Simulation summary

crystal, symmetry, system, method, result, lab value
rhombohedral Cs1 I6 Ta1, R-3, -, DFT (r2SCAN), mean atomic volume 44 Å³ per atom, -
monoclinic As2 Ge2 Te1, Cc, -, r2SCAN+rVV10, E_form 0.0 eV/atom, -
tetragonal Hg2 In1 Li1 Te4, I-42m, -, r2SCAN+rVV10, ρ_calc 6.38 g/cm³; formation energy ΔE_cp relative to the most competing phases 4 meV atom⁻¹; E_coh per atom 2.42 eV/atom, -
MgCu2-type ZrW2, -, -, linear response in PBEsol, total EPC strength 0.22, -
trigonal Li1 P2 Sb1 Se6, P-31c, -, r2SCAN+rVV10, magnetic moment 0.0 μ_B/atom, -
Ta6NbAl, Pmm2, -, DFT (r2SCAN), mean atomic volume 18 Å³ per atom, -
tetragonal F2 H1 K1 Zn1, P4/mmm, -, r2SCAN+rVV10, E_form -2.0 eV/atom, -
orthorhombic Cl1 H3 I2, Cmc2_1, -, r2SCAN+rVV10, E_form -0.2 eV/atom, -
cubic Br6 Ge1 K2, Fm-3m, -, "an independent-particle absorption spectrum (r2SCAN, shifted to HSE06's gap)", threshold energy hν for an absorption coefficient of 1 per micron 2.28 eV; ε_∞ (IPA) 3.65; spread in the absorption edge across light polarizations 0.00 eV; calculated offset of the absorption edge above E_g 0.65 eV, -
monoclinic O6 Sn1 Ti2, C2/m, -, DFT (r2SCAN), magnetic moment 0.0 μ_B/atom, -
trigonal Bi1 Cs1 Se3 Sn1, P3m1, -, hybrid DFT (HSE06), calculated band-gap energy 0.9 eV, -
hexagonal barium hafnium sulfide, P6_3mc, "gap: HSE06, wavelength: 589, thickness: 500", DFT (r2SCAN), calculated Kane energy parameter of the lowest vertical band-to-band transition 0.00 eV, -
monoclinic Br4 Cl2 Mg1 Zr1, C2, -, r2SCAN+rVV10, E_form -1.8 eV/atom, -
Ca3ZrN4, I4/mmm, -, r2SCAN+rVV10, magnetic moment 0.2 μ_B/atom, -
rhombohedral tin monosulfide, R3m, -, hybrid DFT (HSE06), calculated band-gap energy 0.3 eV, "SnS (alpha-SnS, orthorhombic Pnma): band gap = 1.05 eV"
orthorhombic C2 Mo1 N1 Sc2, Immm, -, DFT (r2SCAN), E_form -0.9 eV/atom, -